Simulation summary

PBEsol run on Ag2Cu5(001) surface (space group I4/mmm, No. 139), 11.9 Å film finished: density of states within about 0.2 eV of the Fermi level = 0.316 states/eV per atom
r²SCAN run on AlCr4Te8 (space group F-43m, No. 216) finished: lattice constant a = 11.32 Å
PBEsol run on θ-Al2Cu (space group I4/mcm, No. 140), point defect Ir_Cu, 12.5% Ir finished: density of states within about 0.4 eV of the Fermi level = 0.354 states/eV per atom
LDA run on In3Ti(100) surface (space group I4/mmm, No. 139), 4.2 Å film (remark: doubtful: it includes the strain energy of another functional's geometry) finished: surface energy = 1.19 J/m²
HSE06 run on RbSbS2 (space group P-1) finished: volume = 31.3 Å³ per atom [lab value: RbSbS2 (P1): volume 29.52 Å³/atom (diffraction)]
OFR2 run on Ta4Co3 (space group P6/mmm) finished: density of states within about 0.4 eV of the Fermi level = 1.063 states/eV per atom
HSE06 run on In3Se4 (space group P-43m, No. 215) finished: Poisson's ratio (Hill average) = 0.473
r²SCAN run on Hf6IrSb2 (space group P31m, No. 157), point defect Ir_Hf⁰ (14-fold site), 27-atom cell finished: largest shift of a host atom = 0.212 Å
PBEsol run on CoCu2Al (space group R3m), (11-20) surface, 3.9 Å film finished: work function = 4.45 eV
HSE06 run on CaAlSiN3 (space group P21), neutral O interstitial, 36-atom cell finished: theoretical widest gap near the Fermi level = 5.024 eV, theoretical gap between filled and empty levels = 5.024 eV [lab value: undoped CaAlSiN3 (alloy, Cmc21): band gap 5.0 eV]
HSE06 run on B2Ir3 (space group Fdd2, No. 43) finished: theoretical band gap = 0.00 eV
HSE06 run on AgBS2 (space group R3c, No. 161), point defect As_S (4-fold site), 1 in 12 finished: theoretical widest gap near the Fermi level = 2.024 eV, theoretical gap between filled and empty levels = 0.000 eV
PBEsol run on FrK2NbO4 (space group I-42m, No. 121), point defect V_Fr⁰, 32-atom cell finished: net spin moment of the cell = 1 μB, largest spin moment on one atom = 0.068 μB
r2SCAN+D3(BJ)-ATM run on N4Ti3V2(001) surface (space group C2/m, No. 12), 6.2 Å film finished: density of states within about 0.2 eV of the Fermi level = 0.660 states/eV per atom
PBEsol run on HgTi(101) surface (space group P4/mmm, No. 123), 14.4 Å film (remark: doubtful) finished: work function = 4.51 eV
MACE-MPA-0 (machine-learned potential) run on Ge4SiSn (space group Cm, No. 8) (remark: without LO-TO splitting) finished: top optical phonon = 327 cm⁻¹